Computed values

Calculations on Ba12Ni4SiO15 (space group C2, #5) with GGA-PBEsol yield a maximum site-projected spin moment of 1.253 Bohr magnetons.
Calculations on monoclinic GdNbO4 with MGGAC yield a maximum site-projected spin moment of 6.789 Bohr magnetons.
With r²SCAN+rVV10, we obtain for PdNiF6 (space group R-3) a maximum site-projected spin moment of 1.703 Bohr magnetons.
Calculations on S_Cl (12-fold site) in Ba2SrCl6 (space group P-62m, #189) (1 in 36) with DD-RSH-CAM (remark: doubtful: differences from other cells or methods may come from unequal k-meshes, smearings or other settings) yield a maximum site-projected spin moment of 0.519 Bohr magnetons.
With GGA-PBEsol, we obtain for β-Er2Si2O7 a maximum site-projected spin moment of 2.882 Bohr magnetons. Experiment gives it an ordered moment of 6.61 μB (for Er, at 0.32 K, by neutron diffraction, on a powder).
With r²SCAN, we obtain for Li2MnTeO6 (space group R3, #146) a maximum site-projected spin moment of 2.613 Bohr magnetons.
Calculations on Fe3Se4 (space group R-3, #148) with N12 yield a maximum site-projected spin moment of 1.361 Bohr magnetons. Measurements on Fe3Se4 (monoclinic Cr3S4 type, C2/m) find an ordered moment of 2.27 μB (powder, for Fe, 4.2 K, neutron diffraction).
With SCAN+rVV10, we obtain for the (100) surface of LiFeCl4 (space group I-4) (11.1 Å film) a maximum site-projected spin moment of 3.915 Bohr magnetons.
Calculations on BaMnS2O8 (space group P321) with r²SCAN+rVV10 yield a maximum site-projected spin moment of 4.433 Bohr magnetons.
With vdW-DF2, we obtain for Cr3GaTiSe8 (space group R3m, #160) a maximum site-projected spin moment of 2.828 Bohr magnetons.
With HSE12s, we obtain for a (001) film of YS (about 11 Å thick, with Gd for the outermost Y) a maximum site-projected spin moment of 6.970 Bohr magnetons.
With r²SCAN+rVV10, we obtain for Cu2MnGeS4 (space group I-42m, #121) a maximum site-projected spin moment of 4.312 Bohr magnetons. Experimentally, Cu2MnGeS4 (Pmn21) has an ordered moment of 4.3 μB (for Mn, neutron diffraction).
Calculations on CsCrP2S7 (space group C2, #5) with TASK yield a maximum site-projected spin moment of 3.280 Bohr magnetons.
With r²SCAN, we obtain for the (100) surface of BaTiNiAs2 (space group I-4m2) (12.0 Å film) a maximum site-projected spin moment of 0.654 Bohr magnetons.
With PBE0-1/3, we obtain for Cd_Ga (4-fold site) in Ca2Ga2O5 (space group Ima2, #46) (25% Cd) a maximum site-projected spin moment of 0.245 Bohr magnetons.
With r²SCAN, we obtain for Rb2OsF6 (space group P-3m1, #164) a maximum site-projected spin moment of 1.196 Bohr magnetons.
Calculations on a 2D sheet of CrOCl (space group Pmmn, #59) (2 layers) with r²SCAN yield a maximum site-projected spin moment of 2.912 Bohr magnetons.
Calculations on Va_Fe⁰ in Sr3FeN3 (space group P63/m, #176) (28-atom cell) with r²SCAN yield a maximum site-projected spin moment of 1.635 Bohr magnetons.
Calculations on NaCrSe2 (11-20) (space group R3m, #160) (7.4 Å film) with r²SCAN+rVV10 yield a maximum site-projected spin moment of 3.145 Bohr magnetons.
Calculations on MoBiF6 (10-10) (space group R-3, #148) (4.9 Å film) with r²SCAN yield a maximum site-projected spin moment of 1.945 Bohr magnetons.
With HSE, we obtain for a 2D sheet of VSnPt2Se8 (space group C2/m, #12) (1 layer) a maximum site-projected spin moment of 1.198 Bohr magnetons.
With HSE, we obtain for P substituting for S (site 2 of 2) in Sr5S4Se (space group C2/m) (1 in 12) (remark: doubtful: two programs disagree under PBEsol) a maximum site-projected spin moment of 0.662 Bohr magnetons.
Calculations on MnGa2O4 (010) (space group C2/m, #12) (6.0 Å film) with r²SCAN (remark: not the ground state) yield a maximum site-projected spin moment of 4.325 Bohr magnetons.
With PBEsol+U+D3(BJ), we obtain for NaNpCO5 (space group Pmn21, #31) a maximum site-projected spin moment of 1.541 Bohr magnetons.
Calculations on Sr3HfFe2O9 (space group P-3m1, #164) with r²SCAN yield a maximum site-projected spin moment of 3.362 Bohr magnetons.
With r²SCAN, we obtain for juangodoyite Na2CuC2O6 (space group P21/c) a maximum site-projected spin moment of 0.667 Bohr magnetons.
With GGA-PBEsol, we obtain for CrAsTe (space group P213, #198) a maximum site-projected spin moment of 2.870 Bohr magnetons.
With r²SCAN, we obtain for V substituting for Si in Si2CN4 (space group Pc) (1 in 8) (remark: doubtful: two programs disagree under PBEsol) a maximum site-projected spin moment of 0.967 Bohr magnetons.
With r²SCAN+D4, we obtain for HCuOF (space group P21/c, #14) a maximum site-projected spin moment of 0.719 Bohr magnetons.
With GGA-PBEsol, we obtain for Cd substituting for Li in Li2MnBr4 (space group Cmmm) (1 in 8) a maximum site-projected spin moment of 4.408 Bohr magnetons.
Calculations on a (0001) surface slab of Li2NiO2 (about 10 Å thick, with Ag for the outermost Li) with LDA+U yield a maximum site-projected spin moment of 1.689 Bohr magnetons.
With r²SCAN, we obtain for KAgReBr3Cl3 (space group P1, #1) a maximum site-projected spin moment of 2.475 Bohr magnetons and an enthalpy of mixing ΔH_mix from the P312 end members KAgReCl6 and KAgReBr6 of -2.252 meV atom⁻¹.